DFT results

tetragonal PtFeMn6 [P4/mmm, No. 123] by r²SCAN → bulk modulus K 110 GPa
pyrochlore neodymium ruthenate by r²SCAN → bulk modulus K 201 GPa
Y2Pt8P [Amm2] by r²SCAN → bulk modulus K 178 GPa
orthorhombic FeTaZr [Imma, No. 74] by r²SCAN → bulk modulus K 148 GPa
orthorhombic niobium monoarsenide (NbAs) [Pnma, No. 62] by r²SCAN → bulk modulus K 145 GPa; vs experiment: NbAs (tetragonal, I41md): bulk modulus = 179.6 GPa (powder, 300 K, high-pressure XRD)
Ti2NiRuSb2 [I-42d] by r²SCAN → bulk modulus K 148 GPa
tetragonal MgLaSi [I4/mmm, No. 139] by r²SCAN → bulk modulus K 58 GPa
tetragonal Cu2NbHfSi4 [P4mm, No. 99] by r²SCAN → bulk modulus K 158 GPa
hexagonal Cu4PdSr [P-6m2, No. 187] by r²SCAN → bulk modulus K 100 GPa
monoclinic La4N2S3 [C2/c, No. 15] by r²SCAN → bulk modulus K 71 GPa
trigonal AgCoRb2H6 [P-3m1, No. 164] by r²SCAN → bulk modulus K 24 GPa
rhombohedral CdK4As2 [R-3m, No. 166] by r²SCAN+rVV10 → bulk modulus K 17 GPa
cubic Pd3Ba4 [I-43d, No. 220] by r²SCAN → bulk modulus K 27 GPa
monoclinic V3RbO8 [P2_1/m, No. 11] by r²SCAN → bulk modulus K 32 GPa
orthorhombic ZnAuMg [Cmcm, No. 63] by r²SCAN → bulk modulus K 85 GPa
tetragonal FeW2B2 [P4/mbm, No. 127] by r²SCAN → bulk modulus K 318 GPa